Computed values

| Formula | Symmetry | System | Functional | Remark | Result | measured |
|---|---|---|---|---|---|---|
| rhombohedral scandium monosulphide | R-3m | +3% biaxial strain in the (111) plane | PBE | - | lattice constant a 3.803 Å; lattice constant c 8.752 Å | - |
| tetragonal hafnium silicon telluride | P4/nmm | point defect Zr_Hf, 12.5% Zr doping | r²SCAN+D3(BJ) | - | density of states within about 0.4 eV of the Fermi level 0.207 states/eV per atom | - |
| monoclinic GeSi5W3 | Cm | neutral point defect V_Si (site 3 of 5), 27-atom host supercell | PBE | - | mean outward shift of the defect site's first shell of neighbours -0.028 Å; largest shift of a host atom 0.143 Å | - |
| GeP | - | neutral Ge vacancy (site 3 of 3) in a sheet, 36-atom cell, Ge-rich | PET-MAD-S 1.6 (machine-learned potential) | - | formation energy 1.66 eV | - |
| rhombohedral H3LiMg | R3c | (11-20) slab, film 7.4 angstroms in thickness | HSE06 | - | ionization potential 6.06 eV | - |
| Pt8GeSi7 | Pm | - | PET-MAD-S 1.6 (machine-learned potential) | - | volume 15.3 Å³/atom | - |
| monoclinic Al3Ga3In2N8 | Pm | neutral point defect V_In (site 1 of 2), 32-site supercell, all Δμ = 0 relative to the elemental phases | PBE+D3(BJ) | doubtful: it includes the strain energy of another functional's geometry | formation energy 5.36 eV | - |
| δ′-niobium mononitride | P63/mmc | - | r²SCAN+D3(BJ) | - | density of states within about 0.2 eV of the Fermi level 0.172 states/eV per atom; mean Fermi velocity 4.659 10⁵ m/s | - |
| monoclinic Al4B2O | Cm | - | PBEsol | - | density of states within about 0.4 eV of the Fermi level 0.122 states/eV per atom; energy of mixing from B6O and Al6O in the R-3m structure 219.2 meV/atom | - |
| trigonal AlGaN2 | P3m1 | (11-20) slab, film 6.3 angstroms in thickness | HSE06@PBE | - | calculated band gap 3.39 eV | - |
| orthorhombic GeO8Si3 | Cmmm | neutral point defect Ge_Si (site 1 of 2), 24-atom host supercell | PBE | - | mean outward shift of the defect site's first shell of neighbours 0.068 Å; largest shift of a host atom 0.085 Å | - |
| AlBNP | P3m1 | Zn substituting for Al, 1 in 9 | PBE+D3(BJ) | doubtful | calculated widest gap near the Fermi level 0.279 eV | - |
| cubic trilithium bismuthide | - | point defect S_Bi, 1-in-8 replacement | r2SCAN | - | lattice constant a 6.651 Å; mean distance from the doped site to its 8 nearest neighbours 2.722 Å; change in volume per atom -2.221 % | - |
| ThCoSi3 | I4mm | neutral Co vacancy, 25-atom cell | r2SCAN | - | mean outward shift of the defect site's first shell of neighbours -0.015 Å; largest shift of a host atom 0.042 Å | - |
| cadmium(II) telluride | - | - | PBE | - | bulk modulus 35 GPa | bulk modulus = 42.9 GPa |
| trigonal Co3Ge2SiTi3 | P3 | neutral point defect V_Ge (next to 6 Co and 3 Ti), 27-atom host supercell | PW91 | - | density of states within about 0.4 eV of the Fermi level 0.802 states/eV per atom | - |
| tetragonal Ba2O6SnZr | P4/mmm | - | HSE06@PBE | - | calculated widest gap near the Fermi level 3.585 eV; calculated gap between filled and empty levels 3.585 eV | BaZr0.5Sn0.5O3 (alloy, Pm-3m): band gap = 4.2 eV (UV-vis diffuse reflectance at room temperature) |
| rhombohedral PdPtSTe | R3m | - | r²SCAN+D3(BJ) | - | lattice constant a 3.799 Å; lattice constant c 18.99 Å | - |
| tetragonal Al6VY | I4mm | (100) slab, film 6.0 angstroms in thickness | PBEsol | - | mean distance to the nearest neighbour 2.731 Å; distance between the film's outermost nuclei 4.498 Å; shortest distance between two atoms 2.607 Å | - |
| InGaSe2 | P4/mmm | (110) surface, 8.5 Å film | PBEsol | doubtful: the k-mesh, or the interpolation on it, may be too coarse | work function 4.55 eV | - |
| pyrite copper disulphide | - | - | LDA | - | formation energy -0.30 eV/atom | - |
| MoPt2-type Pt2V | - | - | LDA | - | density of states within about 0.2 eV of the Fermi level 0.725 states/eV per atom; mean Fermi velocity 4.425 10⁵ m/s | - |
| monoclinic ReS2Se2W | Pm | - | PBE+D3(BJ) | - | density 9.006 g/cm³; mean distance to the nearest neighbour 2.430 Å; mean distance from W to its 6 nearest neighbours 2.484 Å; mean distance from Re to its 6 nearest neighbours 2.459 Å | - |
| rhombohedral S3SbTl3 | R3m | neutral point defect S_i, 28-atom host supercell | AM05 | - | calculated widest gap near the Fermi level 1.105 eV; calculated gap between filled and empty levels 1.105 eV | undoped S3SbTl3 (R3m): band gap = 1.48 eV (direct) |